1. monoclinic Sn2Ge3 (space group Cm, No. 8), under biaxial strain of +2.25% in the (001) plane, other dimensions fixed: r2SCAN N(E) within ~0.2 eV of E_F 0.037 states/eV per atom, elastic strain energy 10.55 meV atom⁻¹, mean in-plane stress (negative in compression) 2.763 GPa
2. orthorhombic Ti2TaHfSi4 (space group Pmmm, No. 47), under biaxial strain of +2% in the (001) plane, other dimensions fixed: PBEsol calculated E_gap 0.00 eV
3. rhombohedral GaAlNAs (space group R3m, No. 160): PET-MAD-S 1.6 (machine-learned potential) volume per atom 15.6 A^3/atom
4. orthorhombic AsGaS2Te (space group Imm2, No. 44), fixed SbGaS2Te cell: LDA (remark: doubtful: the gap is so narrow that the bands may be crossed or inverted) calculated E_gap 0.06 eV
5. tetragonal Li2InSb (space group P4/mmm, No. 123): SCAN formation energy from the elements -0.42 eV atom⁻¹
6. WMoO6, sheet: HSEsol (remark: doubtful) ionization potential 9.37 eV
7. Zn3S2Se (space group P3m1), +4.5% biaxial strain in the (0001) plane, other dimensions held: PBE electron effective mass m* 0.12 mₑ
8. C15 CaPd2 (space group Fd-3m): r2SCAN N(E) within ~0.2 eV of E_F 0.506 states/eV per atom, shear modulus (VRH average) 40.01 GPa, Young's modulus (Voigt–Reuss–Hill average) 106.5 GPa, elastic stiffness c11 144.1 GPa, elastic stiffness c12 85.00 GPa, elastic stiffness c44 49.02 GPa
9. Mg4CaO5 (space group Immm): PBE (remark: doubtful) lowest zone-center optical phonon frequency (negative if imaginary) -83.46 cm^-1
10. rhombohedral CdZnS2 (space group R3m, No. 160), fixed CdZnSe2 cell: PBEsol lowest zone-center optical phonon frequency (negative if imaginary) 61.60 cm^-1
11. zinc-blende CdTe (space group F-43m): PET-MAD-S 1.6 (machine-learned potential) volume per atom 35.2 A^3/atom [measured: volume = 34.01 Å³/atom (diffraction)]
12. tetragonal Cs2Tl2BrCl5 (space group I4mm, No. 107): PBEsol lowest zone-center optical phonon frequency (negative if imaginary) -29.15 cm^-1
13. Mg2Zn3O5 (space group Imm2): LDA calculated E_gap 1.78 eV [measured: Zn0.6Mg0.4O (alloy, wurtzite, P63mc): optical gap = 4.35 eV (film, 298 K, approximate, excitonic absorption edge, barrier layers, optical transmittance)]
14. LiAsSe2 (space group Cc): PBE (remark: doubtful) electron effective mass m* 0.31 mₑ
15. trigonal MgLu2C2 (space group P-3m1, No. 164): PET-OMAD-S (machine-learned potential) (remark: without LO-TO splitting) highest-frequency Γ mode without LO–TO splitting 436 cm^-1
16. orthorhombic HgV2P2O10 (space group Fdd2, No. 43): PBE+U volume per atom 11.6 A^3/atom
17. CoFe2Ni (space group P4mm): LDA net magnetic moment μ 1.82 μ_B/atom
18. tetragonal lanthanum aluminate (space group I4/mcm, No. 140), ε_[001] = +3%, uniaxial: PBE average strain perpendicular to the loading direction -0.820 %
19. rhombohedral SnPbSeTe (space group R3m, No. 160): r2SCAN (remark: doubtful: it includes the strain energy of another functional's geometry) formation energy from the elements -0.45 eV atom⁻¹
20. monoclinic Hf3TiN4 (space group P2_1/m, No. 11), biaxially strained by -2.4% in the (100) plane: PBEsol unit cell dimension a 6.373 angstrom, lattice parameter b 3.064 angstrom, lattice constant c 8.660 angstrom, density ρ 12.56 g/cm³, mean nearest-neighbour (NN) spacing 2.137 angstrom, shortest Ti–neighbor distance in the first coordination shell 2.085 angstrom
21. Co2NiPt3 (space group P-3m1): EAM (force field) volume per atom 12.4 A^3/atom
22. tetragonal Ba2RuTaO6 (space group P4/mmm, No. 123): PBEsol density ρ 8.232 g/cm³, mean nearest-neighbour (NN) spacing 2.148 angstrom, unit cell dimension a 4.047 angstrom, lattice constant c 8.037 angstrom, mean Ru-site bond distance (CN = 6) 2.036 angstrom
23. cubic thallium tantalum selenide (space group I-43m, No. 217), fixed Tl3VSe4 cell: GW (G0W0@PBE) calculated E_gap 2.47 eV
24. monoclinic Ga2Al3BN6 (space group Cm, No. 8): r2SCAN (remark: doubtful: it includes the strain energy of another functional's geometry) formation energy from the elements -1.07 eV atom⁻¹
25. rhombohedral nickel subsulfide, biaxially strained by +1.5% in the (0001) plane: PBE (0001) out-of-plane strain -0.963 %
26. orthorhombic Pd2Ag3Cu2Ga (space group Pmmm, No. 47): PBE density of states at the Fermi level 0.226 states/eV per atom
27. orthorhombic Ga3AlP4 (space group Pmm2, No. 25), [100], [010] shear strain component = +2.25%: PBEsol (remark: without LO-TO splitting) highest-frequency Γ mode without LO–TO splitting 442 cm^-1
28. cubic Ba2CaIrO6 (space group Fm-3m, No. 225): PBEsol volume per atom 14.4 A^3/atom [measured: volume = 14.63 Å³/atom (298 K, diffraction)]
29. cubic BiPbGeTaO6 (space group F-43m, No. 216): PET-OMat-S (machine-learned potential) (remark: without LO-TO splitting) highest-frequency Γ mode without LO–TO splitting 799 cm^-1
30. Ta3NbAl4 (space group I4/mmm): PBE density ρ 9.181 g/cm³, mean nearest-neighbour (NN) spacing 2.832 angstrom, unit cell dimension a 4.005 angstrom, lattice constant c 16.77 angstrom, mean Al-site bond distance (CN = 13) 2.964 angstrom
31. TiSi3C4 (space group P3m1): GFN1-xTB (tight binding) elastic stiffness c13 100.1 GPa, elastic stiffness c33 326.8 GPa, elastic stiffness c44 60.39 GPa, ν_VRH 0.296, polycrystalline P-wave velocity 9.646 km/s, isotropic aggregate V_S 5.190 km/s
32. trigonal In2PAs (space group P3m1, No. 156): PET-OMAD-S (machine-learned potential) volume per atom 26.8 A^3/atom